Calculated properties

1. CdSnO$_{3}$ (cadmium metastannate) in C2/m, No. 12, N$_\text{O}$ defect (next to 3 Cd and 1 Sn), 8.33% N: PBEsol a-axis length 12.12 Å, b-axis length 3.271 Å, cell parameter along the c axis 7.378 Å, avg. dopant–NN distance (4 neighbors) 2.202 Å, relative change in volume per atom 0.930 %
2. α-SnO in P4/nmm, Li substituting for Sn, 1 in 16: PBE+D3(BJ) a-axis length 3.814 Å, cell parameter along the c axis 4.731 Å, avg. dopant–NN distance (4 neighbors) 2.018 Å, relative change in volume per atom -1.392 %
3. 2H-MoS2 in P63/mmc, As substituting for S, under +1.5% of biaxial strain in the (0001) plane, 1 in 16: PBE+D3(BJ) a-axis length 3.195 Å, cell parameter along the c axis 11.85 Å, avg. dopant–NN distance (3 neighbors) 2.530 Å, relative change in volume per atom -1.324 %
4. NbWMo in P3m1, No. 156: r2SCAN a-axis length 4.522 Å, cell parameter along the c axis 2.776 Å
5. Pb3S2Se in P-3m1: PBEsol a-axis length 4.221 Å, cell parameter along the c axis 10.35 Å
6. LuTaO$_{4}$ (lutetium tantalate) in P2/c, No. 13, Sc$_\text{Lu}$ defect, 1 in 4: PBE (remark: doubtful: this method may have relaxed the cell to another structure than the given one) a-axis length 4.959 Å, b-axis length 5.772 Å, cell parameter along the c axis 5.227 Å, avg. dopant–NN distance (6 neighbors) 2.160 Å, relative change in volume per atom -0.974 %
7. HfSnS$_{2}$Se$_{2}$ in P3m1, No. 156: r²SCAN+D3(BJ) a-axis length 3.716 Å, cell parameter along the c axis 12.25 Å
8. AgCuGa$_{2}$Se$_{4}$ in I$\bar{4}$, No. 82, Zn$_\text{Ag}$ defect, 1 in 4: PBE a-axis length 5.831 Å, cell parameter along the c axis 11.47 Å, avg. dopant–NN distance (4 neighbors) 2.532 Å, relative change in volume per atom 0.284 %
9. Nb6BiSb in Pm-3, Sn substituting for Sb, 1 in 4: r2SCAN a-axis length 5.319 Å, avg. dopant–NN distance (12 neighbors) 2.969 Å, relative change in volume per atom 0.220 %
10. Ti$_{3}$NiSi$_{4}$ in Pm, No. 6, Ge$_\text{Si}$ defect (10-fold site), 12.5% Ge: PBEsol a-axis length 4.982 Å, b-axis length 3.966 Å, cell parameter along the c axis 5.785 Å, avg. dopant–NN distance (10 neighbors) 2.623 Å, relative change in volume per atom 0.672 %
11. Pd in Cmcm: PBEsol a-axis length 2.714 Å, b-axis length 4.716 Å, cell parameter along the c axis 4.563 Å, crystal density 12.10 g/cm^3, nearest-neighbor distance averaged over all atoms 2.714 Å, average nearest-neighbor distance around Pd (CN = 12) 2.744 Å [measured: Pd (cubic, Fm-3m): density = 12.02 g/cm³ (293 K)]
12. ordered In$_{0.75}$Ga$_{0.25}$Se in P3m1, No. 156, Al$_\text{Ga}$ defect, 1 in 4: PBE+D3(BJ) a-axis length 3.959 Å, cell parameter along the c axis 16.72 Å, avg. dopant–NN distance (4 neighbors) 2.530 Å, relative change in volume per atom 0.031 %
13. AlBN$_{2}$ in Pmc2$_{1}$, No. 26, Hg$_\text{Al}$ defect, 25% Hg: PBEsol a-axis length 2.793 Å, b-axis length 5.229 Å, cell parameter along the c axis 4.675 Å, avg. dopant–NN distance (4 neighbors) 2.120 Å, relative change in volume per atom 5.980 %
14. VGe$_{3}$ in Pm$\bar{3}$n, No. 223, Si$_\text{Ge}$ defect, 4.17% Si: PBEsol a-axis length 5.005 Å, avg. dopant–NN distance (14 neighbors) 2.883 Å, relative change in volume per atom -0.841 %
15. PtNiSi$_{2}$ in Pm, No. 6, Ge$_\text{Si}$ defect (next to 2 Ni, 4 Pt and 5 Si), 8.33% Ge: r2SCAN a-axis length 4.846 Å, b-axis length 3.330 Å, cell parameter along the c axis 9.780 Å, avg. dopant–NN distance (11 neighbors) 2.712 Å, relative change in volume per atom 0.952 %
16. InGa$_{5}$As$_{3}$Sb$_{3}$ in P3m1, No. 156, Ge$_\text{Sb}$ defect (site 2 of 3), 1 in 9: LDA a-axis length 4.132 Å, cell parameter along the c axis 20.63 Å, avg. dopant–NN distance (4 neighbors) 2.417 Å, relative change in volume per atom -1.349 %
17. NiCr2O4 in I41/amd, Au substituting for Ni, 1 in 4: PBEsol a-axis length 5.863 Å, cell parameter along the c axis 8.338 Å, avg. dopant–NN distance (4 neighbors) 2.136 Å, relative change in volume per atom 3.343 %
18. B1 zirconium nitride, Hf$_\text{Zr}$ defect, 1 in 16: PBEsol a-axis length 4.549 Å, avg. dopant–NN distance (6 neighbors) 2.240 Å, relative change in volume per atom -0.201 %
19. CaN$_{2}$ (calcium diazenide) in I4/mmm, No. 139, C$_\text{N}$ defect, 6.25% C: r2SCAN a-axis length 3.595 Å, cell parameter along the c axis 5.991 Å, avg. dopant–NN distance 1.205 Å, relative change in volume per atom 1.353 %
20. AgP$_{2}$BiS$_{6}$, Si$_\text{P}$ defect (site 1 of 2) in a sheet, 1 in 6: PBE a-axis length 6.464 Å, height difference Δz between the highest and lowest atoms 3.797 Å, avg. dopant–NN distance (4 neighbors) 2.166 Å, change in the in-plane area per atom 0.069 %
21. Pd$_{3}$P$_{2}$S$_{8}$ (palladium thiophosphate) in P$\bar{3}$m1, No. 164, Sn$_\text{P}$ defect, 1 in 4: r²SCAN+D3(BJ) a-axis length 6.894 Å, cell parameter along the c axis 7.267 Å, avg. dopant–NN distance (4 neighbors) 2.423 Å, relative change in volume per atom 1.290 %
22. half-Heusler ZrCoBi: r2SCAN a-axis length 6.185 Å [measured: a = 6.174 Å (polycrystal, X-ray diffraction)]
23. PtCuAl$_{3}$ in P$\bar{3}$m1, No. 164: PBE a-axis length 4.241 Å, cell parameter along the c axis 10.14 Å
24. InAlO$_{3}$ in R32, No. 155, Cl$_\text{O}$ defect (next to 2 Al and 2 In), 1 in 24: PBEsol a-axis length 5.262 Å, cell parameter along the c axis 13.79 Å, avg. dopant–NN distance (4 neighbors) 2.356 Å, relative change in volume per atom 4.136 %
25. TaWSe$_{2}$Te$_{2}$ in P$\bar{6}$m2, No. 187, vanadium-for-W substitution, 1 in 4: rev-vdW-DF2 a-axis length 3.486 Å, cell parameter along the c axis 13.50 Å, avg. dopant–NN distance (6 neighbors) 2.674 Å, relative change in volume per atom 0.150 %
26. Nb$_{2}$CN in Imm2, No. 44, S$_\text{N}$ defect, 12.5% S: PBE a-axis length 3.031 Å, b-axis length 5.796 Å, cell parameter along the c axis 5.249 Å, avg. dopant–NN distance (6 neighbors) 2.387 Å, relative change in volume per atom 2.632 %
27. Ti$_{5}$C$_{2}$N$_{3}$ in I4/mmm, No. 139, Hf$_\text{Ti}$ defect (next to 2 C and 4 N), 10% Hf: PBEsol a-axis length 3.022 Å, cell parameter along the c axis 21.43 Å, avg. dopant–NN distance (6 neighbors) 2.163 Å, relative change in volume per atom 2.695 %
28. ordered Sn$_{0.5}$Ge$_{0.5}$Sb$_{2}$Te$_{4}$ in R$\bar{3}$m, No. 166, As$_\text{Te}$ defect (site 4 of 4), 4.17% As: rev-vdW-DF2 a-axis length 4.307 Å, cell parameter along the c axis 81.50 Å, avg. dopant–NN distance (6 neighbors) 2.884 Å, relative change in volume per atom -1.933 %
29. Sc3InN4 in R-3m, C substituting for N (next to 3 In and 3 Sc), 6.25% C: PBEsol a-axis length 3.209 Å, cell parameter along the c axis 31.11 Å, avg. dopant–NN distance (6 neighbors) 2.264 Å, relative change in volume per atom 0.692 %
30. wurtzite mercury telluride: PBEsol a-axis length 4.597 Å, cell parameter along the c axis 7.543 Å, crystal density 7.897 g/cm^3, nearest-neighbor distance averaged over all atoms 2.818 Å, smallest interatomic separation 2.818 Å [measured: HgTe (sphalerite, F-43m): density = 8.0855 g/cm³ (298 K, X-ray density)]
31. α-quartz silica, B$_\text{Si}$ defect, 1 in 9: r2SCAN a-axis length 4.842 Å, cell parameter along the c axis 5.346 Å, avg. dopant–NN distance (4 neighbors) 1.463 Å, relative change in volume per atom -3.606 %
32. CdZnSSe in P3m1, Cl substituting for Se, 1 in 9: r2SCAN a-axis length 4.045 Å, cell parameter along the c axis 6.819 Å, avg. dopant–NN distance (4 neighbors) 2.686 Å, relative change in volume per atom 0.714 %